Calculated properties

Y3Ru2Zn (P4/mmm) by r²SCAN => average volume per atom 20.7 Å^3/atom
In4Ga3AlSb8 (P-4m2) by sX-LDA => computed band gap 0.15 eV
In2S (Cmcm) by BEEF-vdW => average volume per atom 28.0 Å^3/atom
V2Ta3 (R-3m), at the lattice parameters of V2Mo3 by GGA-PBEsol => computed band gap 0.00 eV
Pd7Cd (Fm-3m), -2.4% uniaxial strain along [110] by r2SCAN+D3(BJ) => average volume per atom 15.0 Å^3/atom
HfSeTe (P3m1), +3% (0001) biaxial strain, out-of-plane dimension fixed by HSE12s => computed smallest direct gap 1.518 eV
YZnSbO (R-3m) by MACE-MPA-0 (machine-learned potential) => stiffness matrix element C44 29.38 GPa, VRH Poisson's ratio 0.337, polycrystalline longitudinal sound velocity 3.984 km s⁻¹, transverse sound velocity vt of the polycrystalline aggregate 1.976 km s⁻¹, θD from elastic constants 242.1 K
InBAl3Sb5 (Imm2) by GGA-PBEsol => computed band gap 0.00 eV
InAlO3 (R3m), external pressure of 6 GPa by r²SCAN => relative volume change -2.693 %
BSi2P (I-42d), +2.4% axial strain along [100] at fixed cross-section by r2SCAN50 => computed band gap 2.87 eV
Rb2CdO2 (I4/mmm) by r²SCAN => unit-cell parameter a 4.106 Å, unit cell dimension c 14.51 Å, density 4.281 g/cm³, avg. NN distance rNN 2.307 Å
Ca3GeO (Imma) by GGA-PBEsol => lowest zone-center optical phonon frequency (negative if imaginary) 14.53 cm^-1
Cu3Au-type Mn3Ge by mBEEF => electronic density of states near the Fermi level (within about 0.2 eV) 0.860 states/eV per atom, mean carrier speed at the Fermi energy 1.573 10⁵ m/s, degree of spin polarisation around EF -77.99 %, maximum spin magnetic moment on a single atom 2.373 μB; vs observed: ordered moment = 0.87 μB (powder, for Mn, saturation magnetisation per Mn)
RbK2LaBr6 (R3) by M05 => computed smallest direct gap 6.647 eV
ordered PbSe0.5Te0.5 (P4/nmm) by GGA-PBEsol => average volume per atom 31.0 Å^3/atom
NiB (P21/m) by PET-OMat-S (machine-learned potential) => maximum zone-centre phonon frequency ω_max of the modelled cell 754.7 cm^-1
VP (P-6m2) by r²SCAN => average volume per atom 13.2 Å^3/atom; vs observed: VP (P63/mmc): volume = 13.62 Å³/atom (diffraction)
Sc4IrPd3 (P4/mmm) by WC (remark: doubtful) => electronic density of states near the Fermi level (within about 0.2 eV) 0.570 states/eV per atom
CdSn (Pm-3m) by HSE => electronic density of states near the Fermi level (within about 0.2 eV) 0.424 states/eV per atom
Cu2Ga2STe3 (C2) by N12 => electron band mass 0.08 m_0
Fr2PtH2 (I4/mmm) by r²SCAN => unit-cell parameter a 4.520 Å, unit cell dimension c 13.61 Å, density 7.679 g/cm³, avg. NN distance rNN 2.279 Å, average distance from Fr to its 5 nearest neighbors 3.217 Å
Ti2Al (P-62m) by r2SCAN+rVV10 => average volume per atom 16.6 Å^3/atom
AlSb, -2.4% isotropic strain within the (001) plane by HSE => lowest zone-center optical phonon frequency (negative if imaginary) 327.4 cm^-1
La2Pd2O3N (Fmmm) by MACE-MPA-0 (machine-learned potential) => average volume per atom 14.4 Å^3/atom